compound	symmetry	case	experiment	theory	remark	highest-frequency Γ mode without LO–TO splitting [cm-1]
carbon dioxide-III	-	ε_biax = +2.25% in the (010) plane, all other strains zero	CO2 (alpha-CO2 (cubic), Pa-3): highest zone-centre phonon 2344 cm⁻¹ (film, 65 K, infrared transmission spectroscopy)	rVV10	without LO-TO splitting	2291
TaMo6	#69	-	-	PET-MAD-S 1.6 (machine-learned potential)	without LO-TO splitting	214